Simulation summary

| formula | space group | case | method | remark | result | measured |
|---|---|---|---|---|---|---|
| rhombohedral C2SiTi | R3m, rhombohedral | +1.6% uniaxial deformation along [0001] | DFT (PBEsol) | - | mean transverse strain -0.335 % | - |
| ZrMoN2 | R-3m | - | MACE-MPA-0 (machine-learned potential) | - | bulk modulus 225 GPa | - |
| orthorhombic NPSr2Tl2 | Pmmm, orthorhombic | under 2 GPa | DFT (PBEsol) | - | volume 25.9 Å³ per atom | - |
| L12 LaTl3 | Pm-3m | - | PET-OMat-S (machine-learned potential) | - | longitudinal speed of sound in a polycrystal 2.540 km/s; transverse speed of sound in a polycrystal 1.329 km/s; elastic Debye temperature 143.2 K | - |
| 2H-tungsten(IV) selenide | - | (0001) in-plane biaxial strain of -3%, no out-of-plane cell relaxation | rVV10 | doubtful | hole mass (harmonic mean over directions) 0.585 m_e | WSe2 (monolayer, P63/mmc): hole mass 0.45 m_e (monolayer, temperature dependence of Shubnikov-de Haas oscillation amplitude) |
| TaZrN2 | P-6 | - | PET-OMAD-S (machine-learned potential) | - | volume 11.9 Å³ per atom | - |
| monoclinic rubidium fluorosulfite | P2_1/m, monoclinic | +2% (001) biaxial strain | mBJ | doubtful | hole mass (harmonic mean over directions) 7.001 m_e | - |
| Hf3ZrO8 | P-42m | - | PET-MAD-S 1.6+D3(BJ) (machine-learned potential) | without LO-TO splitting | top optical phonon 734 cm⁻¹ | - |
| trigonal Bi3GeScSe7 | P3m1, trigonal | [0001], [11-20] shear strain component = +1.8% | HSEsol | - | calculated smallest direct gap 1.061 eV | - |
| CdHg2Te3 | C2 | +1.5% uniaxial strain along [100] | HSE06@PBE | - | calculated smallest direct gap 1.357 eV | - |
| zinc-blende GeSi | F-43m, cubic | - | HSE06@PBE | - | calculated band gap 1.14 eV | Si0.5Ge0.5 (alloy, amorphous): optical gap 1.43 eV (film, hydrogenated a-Si,Ge:H, about 50 at.% Ge, magnetron sputtered, Tauc plot) |
| tetragonal copper indium selenide | I-42d, tetragonal | fixed CuInS2 cell | r2SCAN meta-GGA | - | calculated smallest direct gap 0.460 eV | unstrained CuInSe2 (chalcopyrite, I-42d): band gap 1.04 eV (300 K) |
| orthorhombic HfSi4Ti | F222, orthorhombic | - | DFT (PBEsol) | - | density of states within about 0.2 eV of the Fermi level 0.354 states/eV per atom | - |
| Zn2TaNb3Ge4Sb2 | I4mm | - | DFT (PBEsol) | - | density 8.681 g/cm³; mean distance to the nearest neighbour 2.694 Å; lattice constant a 5.103 Å; lattice constant c 16.52 Å; mean distance from the Zn site to its 17 nearest neighbours 3.261 Å | - |
| Nb2O5 | Pmm2 | +3% biaxial strain in the (001) plane | DFT (PBE) | - | hole mass (harmonic mean over directions) 1.923 m_e; energy relative to the unstrained cell 21.88 meV/atom; mean in-plane stress, positive in tension 9.246 GPa | - |
| orthorhombic chromium(III) vanadate | Cmmm, orthorhombic | - | DFT (PBEsol) | - | density of states within about 0.2 eV of the Fermi level 0.351 states/eV per atom; spin polarisation near the Fermi level 92.18 %; largest spin moment on one atom 2.247 μB | CrVO4 (CrVO4 type, Cmcm): ordered moment 2.1 μB (for Cr, neutron diffraction) |
| orthorhombic lutetium orthoniobate | Cmmm, orthorhombic | - | DFT (PBE) | - | energy of formation -3.04 eV per atom | - |
| hexagonal Cd2GaInO5 | P6_3/mmc, hexagonal | -0.8% (10-10) biaxial strain | MACE-MPA-0 (machine-learned potential) | - | energy relative to the unstrained cell 0.962 meV/atom; mean in-plane stress, positive in tension -1.362 GPa | - |
| monoclinic GeN4Si2 | Pm, monoclinic | -1.2% (100) biaxial strain | GFN1-xTB (tight binding) | - | hole mass (harmonic mean over directions) 2.053 m_e; energy relative to the unstrained cell 3.184 meV/atom; mean in-plane stress, positive in tension -3.641 GPa | - |
| rhombohedral Li8O6V | R-3, rhombohedral | - | DFT (PBEsol) | - | energy of formation -2.05 eV per atom | - |
| trigonal C2PtRb2 | P-3m1, trigonal | - | r2SCAN meta-GGA | - | bulk modulus 40 GPa | - |
| monoclinic Si4TiZr3 | Pm, monoclinic | ε = -3% along [010], all other strain components zero | optB86b-vdW | - | density of states within about 0.2 eV of the Fermi level 0.297 states/eV per atom | - |
| W2Re2Se7Te | Pm | - | DFT-LDA | - | density of states within about 0.4 eV of the Fermi level 0.175 states/eV per atom | - |
| hexagonal CuSn | P6/mmm, hexagonal | -1.2% (0001) biaxial strain | DFT (PBEsol) | - | lattice constant a 5.284 Å; lattice constant c 4.631 Å; density 8.108 g/cm³; mean distance to the nearest neighbour 2.686 Å; shortest distance from Sn to its first shell of neighbours 2.642 Å; longest distance from Sn to its first shell of neighbours 3.051 Å | - |
| orthorhombic CoCuFePd | Pmmm, orthorhombic | +3% (001) biaxial strain | DFT (PBE) | - | net moment 1.25 μB per atom | - |
| orthorhombic GeO4W | Pnna, orthorhombic | +0.5% (010) biaxial strain | r2SCAN meta-GGA | - | volume 13.3 Å³ per atom | - |
| SnSi7C8 | Cm | at 3 GPa | HSE06@PBE | - | calculated smallest direct gap 2.607 eV | - |
| cubic CdPtSi | F-43m, cubic | - | r2SCAN meta-GGA | - | volume 18.9 Å³ per atom | - |
| orthorhombic AlB3P4 | Imm2, orthorhombic | - | DFT-LDA | - | volume 17.1 Å³ per atom | - |
| β-Ge3N4 | P63/m | - | DFT (PBE) | - | lattice constant a 8.157 Å; lattice constant c 3.124 Å; density 5.054 g/cm³; mean distance to the nearest neighbour 1.860 Å | a = 8.038, c = 3.074 Å (powder); Ge3N4 (phase not stated): density 5.24 g/cm³ (298 K) |
| orthorhombic O6Si2Zr | C222, orthorhombic | (010) in-plane biaxial strain of +4.5%, no out-of-plane cell relaxation | PET-MAD-S 1.6 (machine-learned potential) | - | energy relative to the unstrained cell 49.16 meV/atom; mean in-plane stress, positive in tension 9.736 GPa | - |
| tetragonal Cd2HgTe3 | I-4m2, tetragonal | - | DFT (PBEsol) | - | lattice constant a 4.597 Å; lattice constant c 19.35 Å; density 6.562 g/cm³; mean distance to the nearest neighbour 2.805 Å | - |